As measured, YH2 (Fm-3m) has a formation enthalpy of -0.781 eV/atom (298.15 K). We ran DFT-PBE on δ-yttrium dihydride and found that its ΔH<sub>f</sub> is -0.71 eV atom⁻¹.
Experimentally, PbCl2 (Pnma) has a band gap of 4.86 eV (orthorhombic, 5 K, from n=1 and n=2 excitons, assumed hydrogenic, exciton series). We ran DD-RSH-CAM with spin-orbit coupling on cotunnite (lead dichloride) (lattice parameters and atomic positions from r2SCAN+rVV10) and found that its calculated VBM–CBM gap is 4.93 eV.
When SrCrO4 (P21/c) (on the r2SCAN structure) is calculated with DFT-HSE06, the calculated direct gap E<sub>g</sub>^dir is 4.31 eV.
Measurements on Co3Al2Si3O12 (Ia-3d) find a = 11.46 Å (diffraction). When Co3Al2Si3O12 (Ia-3d) is calculated with rev-vdW-DF2, the unit-cell edge length a is 11.487 Å.
When half-Heusler DyNiSb is calculated with LAK, the ΔH<sub>f</sub> is -0.87 eV atom⁻¹.
In experiments on PdAl (phase not stated), the formation enthalpy is -39 kcal/mol, or -0.846 eV/atom (298 K). When CsCl-type PdAl is calculated with PET-OMat (a learned potential that was trained on PBE), at its own relaxed structure and not DFT's, the ΔH<sub>f</sub> is -0.87 eV atom⁻¹.
In the lab, BeO (P63mc) shows a static permittivity of 6.7 (ceramic). We ran DFT-HSE06 on wurtzite BeO (P63mc) and found that its static dielectric constant κ is 6.9.
Experiment gives NaNO2 (Imm2) a bulk modulus of 21.9 GPa (single crystal, X-ray diffraction in a diamond anvil cell). We ran HSE06+D3, Reuss's bound, as under hydrostatic pressure on NaNO2 (Imm2) and found that its bulk modulus K is 30 GPa.
We ran HSEsol on Bi6Cu3S10I (Pnma) and found that its ΔH<sub>f</sub> is -0.38 eV atom⁻¹.
When orthorhombic ZnSb (Pbca) is calculated with rVV10, the elastic stiffness coefficient c<sub>33</sub> is 82.4 GPa, the elastic stiffness coefficient c<sub>44</sub> is 18.5 GPa and the elastic stiffness coefficient c<sub>66</sub> is 28.1 GPa.
When LiBa<sub>4</sub>Ga<sub>5</sub>Se<sub>12</sub> (P-42<sub>1</sub>c) is calculated with r2SCAN0, the ΔH<sub>f</sub> is -1.54 eV atom⁻¹.
In experiments on MgO (Fm-3m), the highest zone-centre phonon is 396.5 cm⁻¹ (rocksalt, single crystal, 295 K, infrared reflectance). We ran BEEF-vdW on MgO (magnesia) (remark: without LO-TO splitting) and found that its highest optical phonon frequency at Γ is 363 cm^-1.